Task: estimate the PBEsol result for Sn replacing Hf (Sn$_\text{Hf}$) (site 2 of 2) in Hf$_{5}$NbN$_{6}$ [R32, No. 155] (10% Sn-doped).
Answer: D(E) averaged from about 0.4 eV below to about 0.4 eV above E$_{F}$ 0.320 states/eV per atom

Q: What does SG4 give for a (100)-oriented surface of HfNiGe [Pnma, No. 62] (12.9 Å thick layer)?
A: The D(E) averaged from about 0.2 eV below to about 0.2 eV above E$_{F}$ is 0.478 states/eV per atom.

Q: What does N12 give for the (100) surface of Cs2SnCl4Br2 [I4/mmm] (11.3 Å film) (remark: doubtful: it includes the strain energy of another functional's geometry)?
A: The γ$_{surf}$ is 0.04 J/m^2.

Q: What does PBEsol give for B replacing Si (B$_\text{Si}$) (site 3 of 5) in Sn$_{3}$Ge$_{4}$Si$_{5}$ [Pm, No. 6] (on 1 of 10 sublattice sites)?
A: The substitutional energy is 1.00 eV.

Task: estimate the r²SCAN+rVV10 result for a neutral Mn vacancy (V$_\text{Mn}$) (next to 4 Ir and 4 Mn) in Mn$_{2}$IrAl [F$\bar{4}$3m, No. 216] (supercell size: 32 atoms).
Answer: D(E) averaged from about 0.4 eV below to about 0.4 eV above E$_{F}$ 0.330 states/eV per atom, spin polarization near E$_{F}$ 22.71 %, total spin magnetic moment of the cell 57.43 μB and maximum local spin moment 3.926 μB

Q: What does r2SCAN give for a neutral Nb-on-Co antisite (Nb$_\text{Co}$) in NbCoAl$_{5}$ [P4/mmm, No. 123] (supercell size: 28 atoms)?
A: The D(E) averaged from about 0.4 eV below to about 0.4 eV above E$_{F}$ is 0.485 states/eV per atom.

Q: What does PET-MAD-S 1.6 (machine-learned potential) give for Br replacing Cl (Br$_\text{Cl}$) in a sheet of SbSeCl (on 1 of 12 sublattice sites)?
A: The substitutional energy is 0.20 eV.

Task: estimate the r²SCAN+rVV10 result for La replacing Y (La$_\text{Y}$) (15-fold site) in Y$_{2}$Co$_{12}$P$_{7}$ [P$\bar{6}$, No. 174] (on 1 of 4 sublattice sites) (remark: doubtful: it includes the strain energy of another functional's geometry).
Answer: substitutional energy 1.02 eV

Task: estimate the PET-OMAD-S (machine-learned potential) result for Rb$_{2}$PdBr$_{4}$Cl$_{2}$ [I4/mmm, No. 139].
Answer: formation energy per atom -1.15 eV per atom

Q: What does r2SCAN give for Sc substituting for Ba (20-fold site) in orthorhombic Ba2SiO4 [Pnma] (1 in 8)?
A: The a-axis length is 7.521 Å, the length of lattice vector b is 5.711 Å, the unit-cell parameter c is 10.52 Å, the avg. dopant–NN distance is 2.027 Å and the ΔV$_{atom}$/V$_{atom}$ is 0.961 %.

Task: estimate the BEEF-vdW result for Mn replacing Ti (Mn$_\text{Ti}$) in TiTa$_{2}$W$_{5}$ [I4/mmm, No. 139] (on 1 of 4 sublattice sites).
Answer: substitutional energy 0.20 eV

Task: estimate the PBEsol result for a (100) film of CaAgCuSi$_{2}$ (thickness t ≈ 8 Å).
Answer: D(E) averaged from about 0.2 eV below to about 0.2 eV above E$_{F}$ 0.350 states/eV per atom

Task: estimate the PET-OMat-S (machine-learned potential) result for LaMoO$_{4}$ [C2/c, No. 15].
Answer: average volume per atom 14.0 A^3/atom

Q: What does r²SCAN+rVV10 give for W substituting for Cr in CrGaAl2 [I4/mmm] (1 in 8) (remark: doubtful: it includes the strain energy of another functional's geometry)?
A: The substitutional energy is 0.38 eV.

Task: estimate the HSE06 result for a (11$\bar{2}$0)-oriented surface of SrBeSbH [P3m1, No. 156] (4.2 Å thick layer).
Answer: height difference between the highest and lowest nuclei in the film 4.031 Å and minimum atomic pair distance r$_{min}$ 1.417 Å

Task: estimate the r2SCAN result for rock-salt YP [Fm-3m].
Answer: a-axis length 5.682 Å
In experiments on it, a = 5.662 Å (diffraction).